Simulation summary

* K2BaUI8 in P2/m: r2SCAN+U average volume per atom 51.6 Å3/atom
* post-perovskite calcium stannate: r2SCAN bulk/shear modulus ratio 1.91, longitudinal sound velocity vL 6.71 km s⁻¹, sound velocity vT (shear mode) 3.73 km s⁻¹, Debye velocity 4.15 km s⁻¹, Debye temperature θD 537 K, minimum lattice contribution to the thermal conductivity 1.5 W m⁻¹ K⁻¹; vs observed: CaSnO3 (orthorhombic, Pnma): longitudinal speed of sound 6.97 km/s (polycrystal); CaSnO3 (perovskite structure, Pnma): transverse speed of sound 3.87 km/s (polycrystal)
* Ba3ErRu2O9 in P63/mmc: r2SCAN average volume per atom 14.4 Å3/atom; vs observed: volume 14.41 Å³/atom (diffraction)
* tetragonal Zr2FeRu5B2 in P4/mbm, #127: r2SCAN E_form -0.58 eV/atom